{"formula": "intermetallic CuAl", "sg": "#156", "xc": "DFT-PBEsol", "phonon-limited in-plane resistivity ρ_ab at room temperature [μΩ-cm]": 7.913, "phonon resistivity ρ_ph parallel to c at room temperature [μΩ-cm]": 8.181, "electron-phonon coupling strength λ": 0.380, "average distance an electron travels between collisions at room temperature [nm]": 14.70, "experimental value": "CuAl (C2/m): resistivity = 11.4 μΩ cm; CuAl (body-centered orthorhombic): resistivity = 11.4 μΩ cm"}
{"formula": "cubic magnesium silicide", "xc": "DFT-PBE", "volume [A^3/atom]": 21.8, "experimental value": "volume = 21.34 Å³/atom (diffraction)"}
{"formula": "yttrium ruthenium boride (YRu3B2)", "sg": "#191", "xc": "DFT-PBEsol", "C33 [GPa]": 427.0, "C44 [GPa]": 127.5, "ν_VRH": 0.295, "longitudinal wave speed c_L in a polycrystal [km s⁻¹]": 6.664, "aggregate shear-wave velocity V_S [km s⁻¹]": 3.592, "θ_D^el [K]": 509.6, "experimental value": "Debye temperature = 420 K (polycrystal, calorimetric, low-temperature heat capacity)"}
{"formula": "AgMo", "sg": "P4/nmm", "xc": "DFT-PBEsol", "volume [A^3/atom]": 16.2}
{"formula": "rock salt hafnium carbide", "xc": "WC", "volume [A^3/atom]": 12.3}
{"formula": "cubic niobium carbide", "case": "-1.6% isotropic strain within the (001) plane", "xc": "DFT-PBEsol", "product of resistivity and electron mean free path in the ab plane [10⁻¹⁶ Ω m²]": 6.927, "ρλ product along [001] [10⁻¹⁶ Ω m²]": 7.080, "strain energy [meV per atom]": 14.22, "average in-plane stress (tensile positive) [GPa]": -13.62}
{"formula": "C1 Mo1 O1 Ta1", "sg": "#156", "xc": "AM05", "volume [A^3/atom]": 10.7}
{"formula": "rubidium potassium bromide (Rb3KBr4)", "sg": "#221", "xc": "DFT-PBE", "mixing energy relative to KBr and RbBr in the Fm-3m structure [meV per atom]": 5.213}
{"formula": "vacancy-ordered double perovskite rubidium hexachloroplatinate", "xc": "DFT-PBEsol", "lowest Γ-point phonon frequency excluding acoustic modes (imaginary reported as negative) [cm⁻¹]": 48.64}
{"formula": "B20 cobalt monosilicide", "sg": "#198", "case": "P = 1.5 GPa", "xc": "DFT-PBEsol", "polycrystalline shear modulus in the Voigt-Reuss-Hill approximation [GPa]": 130.9, "aggregate Young's modulus Y (VRH) [GPa]": 334.1, "C11 [GPa]": 419.3, "C12 [GPa]": 163.8, "C44 [GPa]": 133.0, "ν_VRH": 0.276, "experimental value": "CoSi (P213) at ambient pressure: C11 = 345.3 GPa (single crystal, 300 K), C12 = 131.3 GPa (single crystal, 300 K), C44 = 115.9 GPa (single crystal, 300 K)"}
{"formula": "zinc blende ZnTe", "xc": "DFT-PBEsol", "energy difference ΔE with respect to the wurtzite phase [meV per atom]": -6.01}
{"formula": "Pb2 S2 Se1 Sn1", "sg": "#139", "case": "+1.5% isotropic strain within the (001) plane", "xc": "DFT (LDA)", "strain energy [meV per atom]": 5.394, "average in-plane stress (tensile positive) [GPa]": 2.262}